First-principles data

## tetragonal CsLaMoO₅ (P4/nmm), pressurized to 3 GPa
HSE06@PBE results
calculated electronic band gap: 4.93 eV

## hexagonal YZn₃PAs₂ (P6̄m2)
HSE06@PBE results
calculated electronic band gap: 1.38 eV

## PtTe2, sheet
PBE+SOC results
calculated electronic band gap: 0.37 eV

## Ge2SeSO6 (Pm)
HSE06@PBE results
calculated electronic band gap: 3.83 eV

## orthorhombic ZrCoSi₄ (Amm2)
GGA-PBEsol results
calculated electronic band gap: 0.00 eV

## tetragonal Pt₆CuAl (P4/mmm)
r²SCAN results
calculated electronic band gap: 0.00 eV

## trigonal HfSnS₄ (P3̄m1), under biaxial strain of +1.6% in the (0001) plane
HSE06@PBE results
calculated electronic band gap: 1.74 eV

## orthorhombic MgCdZn₂O₄ (Ima2)
PBEsol+D3 results
calculated electronic band gap: 0.95 eV

## trigonal CdZn₃S₂Se₂ (P3m1), ε_[11̄00] = -1.2%, uniaxial
r²SCAN0 results
calculated electronic band gap: 2.71 eV

## TaRhS4, sheet
HSE06 results
calculated electronic band gap: 0.89 eV

## trigonal GeSi₂ (P3m1), -3% strain along the [0001] axis, no transverse cell relaxation
r²SCANh results
calculated electronic band gap: 0.91 eV

## hexagonal BN (P6̄m2), strained +2.25% in shear between [11̄00] and [0001]
HSE03 results
calculated electronic band gap: 5.42 eV
lab value: unstrained BN (P-6m2): optical gap 6.04 eV (deep-UV cryogenic micro-photoluminescence of the exciton)

## wurtzite CuI (P63mc)
AM05 results
calculated electronic band gap: 1.25 eV
lab value: CuI (γ, F-43m): band gap 3.1 eV (direct)

## tetragonal Pb₂SnTiO₆ (P4mm)
GGA-PBE results
calculated electronic band gap: 1.70 eV

## orthorhombic Ba₂ZrTiO₆ (Pmm2), +1.5% strain along the [001] axis, no transverse cell relaxation
HSE06 results
calculated electronic band gap: 3.88 eV
lab value: unstrained Ba2ZrTiO6 (alloy, Pm-3m): band gap 3.3 eV (diffuse reflectance)

## orthorhombic Ta₃SbSe₁₆I₂ (F222)
rSCAN results
calculated electronic band gap: 0.00 eV